Computed values

We ran PET-MAD-S 1.6 (machine-learned potential) on HfSc3Ga4Sb4 [I4mm] (remark: without LO-TO splitting) and found that its highest Γ-point phonon frequency is 250 cm⁻¹.
When CdMg4SSe4 [Imm2] is calculated with DFT-PBEsol, the heat of formation is -1.12 eV atom⁻¹.
We ran DFT-PBEsol on PtY2N2 [I4/mmm] and found that its density of states within about 0.2 eV of the Fermi energy is 0.144 states/eV per atom, its Hill shear modulus is 93.77 GPa, its Hill Young's modulus E_H is 237.0 GPa, its C11 is 285.4 GPa, its C12 is 99.42 GPa and its C13 is 85.15 GPa.
When LiLuAg [P-62m] is calculated with DFT-PBEsol, the heat of formation is -0.16 eV atom⁻¹.
When Ca5Se4Te [I4/m] is calculated with DFT-r2SCAN, the frequency of the lowest Γ-point optical mode (negative values denote imaginary frequencies) is 79.47 cm⁻¹, the Tr(κ_L)/3 at room temperature is 7.227 W m-1 K-1, the phonon thermal conductivity κ_ph in the plane normal to c at room temperature is 6.911 W m-1 K-1, the c-axis κ_lat at room temperature is 7.860 W m-1 K-1 and the isotopically pure lattice thermal conductivity κ_pure at room temperature, averaged over x, y and z is 7.558 W m-1 K-1.
When magnesium tin nitride [P3m1] is calculated with DFT-HSE06, the calculated band gap is 0.74 eV. In experiments on MgSnN2 (alloy, Fm-3m), the band gap is 2.3 eV.
When InAlN2 [R-3m] (+2.4% biaxial strain in the (0001) plane) is calculated with DFT-PBEsol, the frequency of the lowest Γ-point optical mode (negative values denote imaginary frequencies) is 175.7 cm⁻¹.
We ran DFT-PBEsol on SiN2 [Pa-3] (+1.2% (001) biaxial strain) and found that its frequency of the lowest Γ-point optical mode (negative values denote imaginary frequencies) is 391.7 cm⁻¹, its mean high-frequency relative permittivity is 5.648 and its n_avg (long-wavelength limit, mean over directions) is 2.377.